First-principles data

PET-OMAD-S (machine-learned potential) run on monoclinic WNbSi4 [C2/m] finished: shear modulus (Hill average) = 137.3 GPa, Young's modulus (Hill average) = 330.3 GPa
r2SCAN run on Ga4AsPSb2 [Pm] (remark: doubtful: the gap is so narrow that the bands may be inverted) finished: electron effective mass = 0.03 m_e
PBEsol run on galena (PbS) [Fm-3m] (remark: without LO-TO splitting) finished: highest zone-center phonon = 70 cm-1 [measured: highest zone-centre phonon 65 cm⁻¹ (at 300 K)]
GW (G0W0@PBE) run on ScAlN2 [P4/mmm] finished: computed band gap = 1.8 eV
PBE run on tetragonal ordered W0.75Mo0.25Ge0.25Si1.75 [I4mm] finished: formation energy = -0.3 eV/atom
PBE run on monoclinic HgPdP4 [Pc] finished: computed band gap = 0.3 eV
PBE run on InGaSb2 [P3m1] finished: lattice constant a = 4.531 Å, lattice constant c = 7.479 Å, density = 5.345 g/cm³, mean distance to the nearest neighbour = 2.745 Å, shortest distance from In to its first shell of neighbours = 2.822 Å, longest distance from In to its first shell of neighbours = 2.873 Å
PBE run on hexagonal LiYSi [P-62m], under biaxial strain of -3.6% in the (0001) plane (remark: doubtful) finished: density of states within about 0.2 eV of the Fermi level = 0.112 states/eV per atom
HSE06@PBE run on monoclinic ordered Ge2.5Si0.5N4 [Pm] finished: computed band gap = 3.7 eV
PBEsol run on Sc3InN4 [R-3m] finished: electron effective mass = 0.42 m_e
PET-MAD-S 1.6 (machine-learned potential) run on Ga2AlP2Sb [I-4m2] finished: bulk modulus = 68 GPa
PBEsol run on orthorhombic Ni12CoFeMn2 [Pmmm] finished: density = 9.024 g/cm³, mean distance to the nearest neighbour = 2.450 Å, lattice constant a = 3.492 Å, lattice constant b = 6.987 Å, lattice constant c = 7.006 Å, mean distance from the Co site to its 12 nearest neighbours = 2.450 Å
r2SCAN run on trigonal Cd2CaP2 [P-3m1] finished: elastic constant C33 = 98.36 GPa, elastic constant C44 = 34.01 GPa, Poisson's ratio (Hill average) = 0.247, longitudinal speed of sound in a polycrystal = 4.798 km/s, transverse speed of sound in a polycrystal = 2.780 km/s, elastic Debye temperature = 325.6 K
PBE run on monoclinic Al7Pt4Co [P2/m], pressurized to 4 GPa finished: density of states within about 0.4 eV of the Fermi level = 0.440 states/eV per atom
rSCAN run on TiSnTeSSe2, sheet, +0.5% biaxial strain in its plane finished: computed smallest direct gap = 0.311 eV
PBEsol run on hcp Co [P63/mmc] finished: elastic constant C12 = 189.5 GPa, elastic constant C13 = 131.0 GPa, elastic constant C33 = 465.6 GPa, elastic constant C44 = 110.7 GPa, largest spin moment on one atom = 1.572 μB, Drude plasma energy (mean over directions) = 6.355 eV [measured: C12 165 GPa (hcp, single crystal, 298 K, adiabatic), C13 102.7 GPa (single crystal, 300 K), C33 358.1 GPa (single crystal, 300 K), C44 75.3 GPa (hcp, single crystal, 298 K), ordered moment 1.72 μB (for Co, 0 K, neutron diffraction), plasma energy 3.97 eV (Drude fit by eye to infrared optical constants)]